BaH5O3Br (P4/nmm): calculated and measured properties

Lattice constant c: calculated: r2SCAN+D3(BJ) 11.66 Å | measured: 11.718 Å (diffraction)
Volume: calculated: r2SCAN+rVV10 11.97 Å³/atom; DFT (r2SCAN) 12.43 Å³/atom | measured: 12.17 Å³/atom (diffraction)
Lattice constant a: calculated: r2SCAN+D3(BJ) 4.556 Å | measured: 4.557 Å (diffraction)